Simulation summary

Calculations on In₃Ga₂AlSb₆ (space group P3m1) (ordered P3m1 structure with 25% unlike-atom pairs) with MACE-MPA-0 (machine-learned potential) yield a compression modulus of 44 GPa. Calculations on Fe₆CoPt (space group P4/mmm) (+1% equibiaxial strain in (001)) with DFT-PBEsol yield a magnetic moment per atom of 2.27 μB/atom. Calculations on GeSi₂O₆ (space group C2) (ε_[001] = -1.5%, uniaxial) with DFT-PBE yield a me* of 0.54 m_0. Calculations on Cs₂RbPb₃I₉ (space group P3̄m1) with DFT-PBEsol (remark: doubtful: it includes the strain energy of another functional's geometry) yield a ΔHf of -1.13 eV per atom. With DFT-PBE, we obtain for Sr2HfTiO6 (space group P4/mcc) a ΔHf of -3.34 eV per atom. With PET-OMat-S+D3(BJ) (machine-learned potential), we obtain for Sn₂SSe₃ (space group P3m1) (+1% equibiaxial strain in (0001)) a V/N of 24.8 Å3/atom. With GLLB-SC, we obtain for a sheet of WMoSe4 a me* of 0.40 m_0. Calculations on carbon (space group Fd3̄m) (+3% equibiaxial strain in (110)) with DFT-r2SCAN yield a computed minimum direct band gap of 5.072 eV. In the lab, unstrained C (diamond, Fd-3m) shows a smallest direct gap of 7.3 eV (298 K). Calculations on Ruddlesden-Popper Sr₂ZrO₄ (ε_[001] = -1.6%, uniaxial) with WC yield a V/N of 15.2 Å3/atom. With HSE06@PBE, we obtain for GaAlAs₂ (space group P3m1) (in the GaAlP₂ lattice) a computed electronic band gap of 1.82 eV. With DFT (LDA), we obtain for In3Cu5O4 (space group C2/m) a density of states N(E) averaged over approximately EF ± 0.4 eV of 0.243 states/eV per atom. Calculations on IrTiSi₄ (space group R3̄m) (P = 2 GPa) with DFT-PBEsol yield a V/N of 15.4 Å3/atom. With GLLB-SC, we obtain for SiO2 (space group P6422) (+4.5% uniaxial strain along [1-100]) a computed electronic band gap of 9.63 eV. In the lab, unstrained SiO2 (phase not stated) shows a band gap of 9.0 eV (indirect). Calculations on zirconium titanate (space group I4̄m2) (+3% equibiaxial strain in (001)) with DFT-HSE06 yield a computed electronic band gap of 3.38 eV. In the lab, unstrained ZrTiO4 (alloy, Pbcn) shows a band gap of 3.65 eV (diffuse reflectance at room temperature). With DFT-PBEsol, we obtain for inverse spinel magnesium gallate (space group Imma) (uniaxially strained by +2.25% along [001], zero transverse strain) (remark: doubtful: the differences between the cells may be largely numerical noise or rounding) a me* of 0.25 m_0. With GW (G0W0 from PBE), we obtain for ScCu₂GaO₄ (space group P3̄m1) (P = 3 GPa) a computed electronic band gap of 2.31 eV. With DFT-r2SCAN, we obtain for Mg₃Zn₅S₈ (space group Pm) (-2% equibiaxial strain in (100)) a longest Zn–X distance (X = first-shell neighbor) of 2.375 Å and an out-of-plane strain ε⊥ for the (100) orientation of 1.841 %. Calculations on Sr₂SnTiO₆ (space group I4/m) with DFT-PBEsol yield a ΔHf of -2.81 eV per atom. With PBE+D3(BJ), we obtain for SnSSe (space group P3m1) a V/N of 24.0 Å3/atom. Calculations on W8CoNiSi2 (space group P422) with optB88-vdW yield a density of states N(E) averaged over approximately EF ± 0.4 eV of 0.556 states/eV per atom. With GFN1-xTB (tight binding), we obtain for Si₂CGe (space group P3m1) (ε_[0001] = -1.5%, uniaxial) a density of states N(E) averaged over approximately EF ± 0.4 eV of 0.087 states/eV per atom, a strain energy Es of 2.465 meV/atom and an applied uniaxial stress (σ > 0 for tension) of -3.412 GPa. Calculations on Ag₅FCl₄ (space group I4/mmm) (+3% equibiaxial strain in (100)) with GFN1-xTB (tight binding) yield a strain energy Es of 8.199 meV/atom and a mean in-plane stress σ∥ (positive = tensile) of 1.962 GPa. Calculations on ScAlN₂ (space group P3m1) with DFT-PBE yield an elastic modulus C33 of 196.5 GPa and an elastic modulus C44 of 67.29 GPa. With DFT-PBE, we obtain for MgCdZnO₃ (space group Cm) (+3% (001) biaxial strain, out-of-plane dimension fixed) a computed electronic band gap of 0.75 eV. Calculations on Mg4Sn3SiP8 (space group P3m1) with PET-OMat-S (machine-learned potential) yield a compression modulus of 51 GPa. Calculations on germanium dioxide (space group P6₄22) (in the TiO₂ lattice) with DFT-PBEsol (remark: without LO-TO splitting) yield a top zone-centre optical mode of 823 cm-1. In experiments on unstrained GeO2 (rutile-type, P42/mnm), the highest zone-centre phonon is 873 cm⁻¹ (300 K, micro-Raman spectroscopy). Calculations on lead scandium tantalate (space group Amm2) with LDA+U (remark: doubtful) yield a me* of 1.29 m_0. Calculations on molybdenum phosphide (space group P6̄m2) with MS2 yield a V/N of 14.4 Å3/atom. When it is measured, the volume is 14.35 Å³/atom (diffraction). With Stillinger-Weber (force field), we obtain for Hg₄S₂SeTe (space group R3m) a lowest q = 0 optical phonon frequency ν_opt (minus sign if imaginary) of 30.70 cm-1. With DFT-PBE, we obtain for a 2D slab of ReSeTe an average distance from each atom to its closest neighbor of 2.587 Å, a thickness between the outermost atoms of 3.197 Å, a unit-cell parameter a of 3.574 Å and a mean Re-site bond distance (CN = 6) of 2.612 Å. With PET-OMAD-S (machine-learned potential), we obtain for In₄GaAlN₆ (space group Cm) (ε_[001] = +2%, uniaxial) a strain energy Es of 2.853 meV/atom and an applied uniaxial stress (σ > 0 for tension) of 3.278 GPa. Calculations on Sn3SiO8 (space group Cmmm) (+1% uniaxial strain along [001]) with PW91 yield a computed electronic band gap of 0.35 eV.